First-principles data

crystal  space group  system  functional  remark  result  experimental value
Sn4Ge2Se3Te3  P2/m, No. 10  +0.5% biaxial strain parallel to (001)  DFT (r2SCAN)  -  energy relative to the unstrained cell 0.269 meV/atom; mean in-plane stress, positive in tension 0.387 GPa  -
TeSe3O8  Pm  -1% uniaxial strain along [010]  DD-r2SCANH  -  theoretical smallest direct gap 5.642 eV; median energy of the optical transitions 9.106 eV  -
Ta2CSeTe  P3m1, No. 156  -  BEEF-vdW  -  bulk modulus 46 GPa  -
BaSrZrS4  P21/m, No. 11  -  MS1  -  electron effective mass 0.71 electron masses  -
TiVO4  Pmc21, No. 26  -  r2SCAN+rVV10  -  magnetic moment 0.2 μB per atom  -
CoPt2Pd2  I4/mmm, No. 139  -  EAM (force field)  -  lowest optical phonon at the zone centre (negative if imaginary) 69.53 cm⁻¹  -
NaCuSe  Cmme, No. 67  +1% biaxial strain parallel to (001)  MACE-MPA-0 (machine-learned potential)  doubtful: it relaxed to a cell whose proportions differ from the given one's by over 8%  energy relative to the unstrained cell 0.215 meV/atom; mean in-plane stress, positive in tension 0.141 GPa  -
β-GaS  P63/mmc, No. 194  under 4 GPa pressure  HSE06+D3  -  lattice constant a 3.526 Å; lattice constant c 14.73 Å; density 4.262 g/cm³; mean distance to the nearest neighbour 2.301 Å; shortest distance from S to its first shell of neighbours 2.301 Å; longest distance from S to its first shell of neighbours 2.301 Å  GaS (P63/mmc) at ambient pressure: density 3.86 g/cm³ (298 K); GaS (hP8, P63/mmc) at ambient pressure: a = 3.585, c = 15.5 Å
ScP  Pm-3m, No. 221  -  WC  -  formation energy -1.0 eV per atom  ScP (Fm-3m): formation enthalpy -343 kJ/mol (298 K, Knudsen effusion at 1767-2209 K)
W2HfS5Te  Cm, No. 8  -  HSE06+D3  -  mean distance from the Hf site to its 4 nearest neighbours 2.480 Å  -
AgCu2In5  Cm, No. 8  -  rMS-RPBEl  doubtful: the k-mesh, or the interpolation on it, may be too coarse  density of states within about 0.2 eV of the Fermi level 0.327 states/eV per atom  -
C13H12N2O2  P-1  at 3 GPa  rVV10  -  volume 8 Å³ per atom  C13H12N2O2 (P-1) at ambient pressure: volume 10.06 Å³/atom (298 K, diffraction)